1. rhombohedral yttrium aluminum oxide (YAlO$_3$) [R32, no. 155]: LDA formation energy per atom -3.54 eV atom⁻¹; vs experimental value: YAlO3 (perovskite, Pnma): formation enthalpy -1813.4 kJ/mol (298 K)
2. orthorhombic hafnium titanium vanadium oxide (HfTi$_2$VO$_8$) [Cmmm, no. 65], (010) in-plane biaxial strain of +1.6%: LDA a-axis lattice constant 6.587 angstrom, cell length b 6.469 angstrom, c-axis lattice parameter 6.026 angstrom, ρ 5.860 g/cm^3, mean nearest-neighbour (NN) spacing 1.942 angstrom, minimum first-shell coordination distance d$_{min}$ of V 1.910 angstrom
3. monoclinic hafnium tantalum carbide (HfTa$_3$C$_4$) [C2/m, no. 12], (100) in-plane biaxial strain of -2%: r2SCAN longest center-to-vertex distance in the Ta coordination polyhedron 2.229 angstrom, out-of-plane strain normal to (100) 1.296 %
4. AlN [Fm-3m]: SCAN theoretical direct gap E$_g$,dir 6.603 eV; vs experimental value: AlN (F-43m): smallest direct gap 5.93 eV (film, spectroscopic ellipsometry)
5. triclinic NbNaOH$_3$ [P-1, no. 2], under 9 GPa: PBEsol near-Fermi-level density of states (DOS, window half-width ≈ 0.4 eV) 0.238 states/eV per atom
6. orthorhombic bismuth aluminum oxide (Bi$_2$Al$_4$O$_9$) [Pbam, no. 55], (001) in-plane biaxial strain of -2.25%: PET-OMat-S+D3(BJ) (machine-learned potential) elastic strain energy 10.13 meV per atom, average in-plane stress (σ$_{xx}$ + σ$_{yy}$)/2 (tensile > 0) -6.165 GPa
7. tetragonal strontium aluminum titanium oxide (SrAl$_2$TiO$_6$) [I-42m, no. 121]: SCAN hole eff. mass (directional harmonic avg.) 1.044 m_0
8. orthorhombic hafnium zirconium titanium oxide (HfZr$_2$TiO$_8$) [C222, no. 21], C222-ordered, unlike-pair fraction 50%: r2SCAN ρ 5.501 g/cm^3, mean nearest-neighbour (NN) spacing 2.009 angstrom, a-axis lattice constant 5.577 angstrom, cell length b 10.40 angstrom, c-axis lattice parameter 11.17 angstrom
9. hexagonal palladium carbide (PdC$_6$) [P6/mmm, no. 191]: PBEsol ρ 4.489 g/cm^3, mean nearest-neighbour (NN) spacing 1.575 angstrom, a-axis lattice constant 4.316 angstrom, c-axis lattice parameter 4.092 angstrom, mean bond length between the Pd site and its 12 nearest neighbours 2.507 angstrom
10. cubic TiPbO$_3$, optimization started from an orthorhombic Pmmm cell: SCAN mean atomic volume 12.1 Å^3/atom; vs experimental value: TiPbO3 (P4mm): volume 12.68 Å³/atom (298 K, diffraction)
11. orthorhombic magnesium mercury sulfide (MgHg$_2$S$_3$) [Pmn2$_1$, no. 31]: PBEsol formation energy per atom -0.58 eV atom⁻¹
12. cubic perovskite TiBaO$_3$, (001) in-plane biaxial strain of +1%: PBE theoretical electronic band gap 1.71 eV; vs experimental value: unstrained TiBaO3 (Pm-3m): band gap 3.41 eV (thermal gap from high-temperature equilibrium conductivity (above 600 C), conductivity minimum vs PO2)